Q: What does LDA give for monoclinic HgCu₂SiSe₂Te₂ [C2] (remark: doubtful: differences from other cells or methods may come from unequal k-meshes, smearings or other settings)?
A: The lowest optical phonon at the zone centre (negative if imaginary) is 38.49 cm⁻¹.

Q: What does r2SCAN give for WC-type NbN (at 2.5 GPa)?
A: The bulk modulus is 343 GPa.
When NbN (hexagonal epsilon-NbN, P63/mmc) at ambient pressure is measured, the bulk modulus is 373.3 GPa (ceramic, 300 K, ultrasonic interferometry).

Q: What does r2SCAN give for tetragonal YbK₂Cl₄ [I4/mmm] (remark: without LO-TO splitting)?
A: The top optical phonon is 272 cm⁻¹.

Q: What does r2SCAN give for cubic Fe₃Ge [Pm3̄n]?
A: The volume is 12.4 Å³ per atom.
Measurements on Fe3Ge (P63/mmc) find a volume of 12.21 Å³/atom (diffraction).

Q: What does B1WC give for Ga4NP3 [P3m1] (remark: doubtful: the k-mesh, or the interpolation on it, may be too coarse)?
A: The calculated smallest direct gap is 0.375 eV.

Task: estimate the r2SCAN+D3(BJ) result for tetragonal Li₄MgP₂ [P4₂/mnm].
Answer: energy of formation -0.75 eV per atom

Q: What does PBEsol give for ScAsO3 [R3m] (on the lattice of YAsO3) (remark: doubtful: two programs disagree under PBEsol)?
A: The static permittivity is 26.2.

Q: What does RPA@r2SCAN give for ZrSi [F-43m]?
A: The energy of formation is 0.50 eV per atom.
Experimentally, ZrSi (phase not stated) has a formation enthalpy of -0.768 eV/atom (298 K).

Task: estimate the HISS result for tetragonal NiCoZrSi₂ [I4̄m2] (+2% [001] uniaxial strain).
Answer: calculated band gap 0.00 eV

Task: estimate the r2SCAN result for orthorhombic Zr₂Sc₂SiGe₃As₄ [Fmm2].
Answer: mean distance from Si to its 8 nearest neighbours 2.766 Å

Task: estimate the SevenNet-0 (machine-learned potential) result for hexagonal TaZr₂B₆ [P6/mmm].
Answer: energy of formation -0.93 eV per atom

Task: estimate the PBEsol result for cubic Ni₄PdPt [F4̄3m].
Answer: bulk modulus 229 GPa